Within optB88-vdW, rhombohedral LiLa₂FeO₆ (space group R-3) (remark: not the ground state) is found to have a largest spin moment on one atom of 2.319 μB.

Within hybrid DFT (HSE06), the tetragonal MnFe₂F₈ (101) surface (space group I-42m) (4.3 Å film) (remark: not the ground state) is found to have a largest spin moment on one atom of 4.383 μB.

Within DFT (r2SCAN), a neutral vacancy on the arsenic sublattice (V_As) (site 3 of 6) in trigonal InAl₂As₃ (space group P3m1) (36-atom cell) is found to have a largest spin moment on one atom of 0.080 μB.

the orthorhombic NiTeO₄ (110) surface (space group Imma) (4.3 Å film) was studied in HISS (remark: not the ground state), where its largest spin moment on one atom equals 1.743 μB.

the monoclinic VInF₃ (010) surface (space group C2/m) (8.0 Å film) was studied in hybrid DFT (HSE06), where its largest spin moment on one atom equals 2.003 μB.

triclinic Ba₂LaRuO₆ (space group P-1) was studied in PBEsol+SOC (remark: not the ground state), where its largest spin moment on one atom equals 1.934 μB and its largest orbital moment on one atom, in size equals 0.030 μB. Experiment gives it an ordered moment of 1.96 μB (powder, for Ru, neutron diffraction).

Within PBEsol+U, monoclinic SrVSi₂O₇ (space group P2₁/m) is found to have a largest spin moment on one atom of 1.044 μB.

monoclinic Ca₂FeSbO₆ (space group P2₁/c) was studied in DFT (r2SCAN) (remark: not the ground state), where its largest spin moment on one atom equals 4.070 μB.

Within hybrid DFT (HSE06), tetragonal lead ferrotantalate (Pb₂FeTaO₆) (space group I4/m) (remark: not the ground state) is found to have a largest spin moment on one atom of 4.209 μB and a hole mass (harmonic mean over directions) of 0.459 m_e. Measurements on Pb2FeTaO6 (alloy, R3m) find an ordered moment of 3.08 μB (for Fe, 10 K, neutron powder diffraction).

triclinic Mg₂CuAs₂O₈ (space group P-1) was studied in DFT (r2SCAN), where its largest spin moment on one atom equals 0.700 μB.

monoclinic CsVP₂S₇ (space group C2) was studied in r2SCAN+D3(BJ), where its largest spin moment on one atom equals 1.807 μB.

Within DFT-PBEsol, Tl3CoCl5 (space group I4/mcm) (remark: doubtful: it relaxed to a cell whose proportions differ from the given one's by over 8%) is found to have a largest spin moment on one atom of 2.339 μB.

tetragonal Rb₂MnF₅ (space group P4/mmm) was studied in TM (remark: not the ground state), where its largest spin moment on one atom equals 3.666 μB. In experiments on it, the ordered moment is 3.3 μB (for Mn, give or take 0.1, by neutron diffraction, on a powder).

Nitrogen on the oxygen site (N_O) (site 2 of 6) in monoclinic TaNbO₅ (space group C2) (5% N) was studied in DFT (r2SCAN) (remark: doubtful), where its largest spin moment on one atom equals 0.551 μB.

triclinic MgFePO₅ (space group P1) was studied in DFT-PBEsol (remark: doubtful: it relaxed to a cell whose proportions differ from the given one's by over 8%), where its largest spin moment on one atom equals 3.484 μB.

Within hybrid DFT (HSE06), a neutral vacancy on the phosphorus sublattice (V_P) in tetragonal TaPO₅ (space group P4/nmm) (28-atom cell) (remark: doubtful: differences from other cells or methods may come from unequal k-meshes, smearings or other settings) is found to have a largest spin moment on one atom of 0.992 μB.

monoclinic RbCrSnSe₄ (space group Pm) was studied in r2SCAN+rVV10, where its largest spin moment on one atom equals 3.030 μB.

Within DFT-PBEsol, TlCdCrCl6 (space group P312) is found to have a largest spin moment on one atom of 2.725 μB.

Within DFT (r2SCAN), fluorine on the carbon site (F_C) in cubic copper(I) tetracyanoborate (CuBC₄N₄) (space group P-43m) (1 in 16) (remark: doubtful: this method may have relaxed the cell to another structure than the given one) is found to have a largest spin moment on one atom of 0.827 μB.

cubic Ba₄FeBi₃O₁₂ (space group Im-3m) was studied in DFT (r2SCAN), where its largest spin moment on one atom equals 3.852 μB.

Within r2SCAN+D3(BJ)-ATM, the tetragonal Cs₂VF₄ (100) surface (space group I4/mmm) (4.2 Å film) (remark: not the ground state) is found to have a largest spin moment on one atom of 2.378 μB.

Within optB88-vdW, the trigonal SrMn₂F₆ (10-11) surface (space group P-31m) (3.5 Å film) is found to have a largest spin moment on one atom of 4.609 μB.

hexagonal CmCl₃ (space group P6₃/m) was studied in HSE12, where its largest spin moment on one atom equals 6.795 μB.

Within hybrid DFT (HSE06), the cubic TaCo₂Ga (110) surface (space group Fm-3m) (4.2 Å film) is found to have a largest spin moment on one atom of 1.514 μB.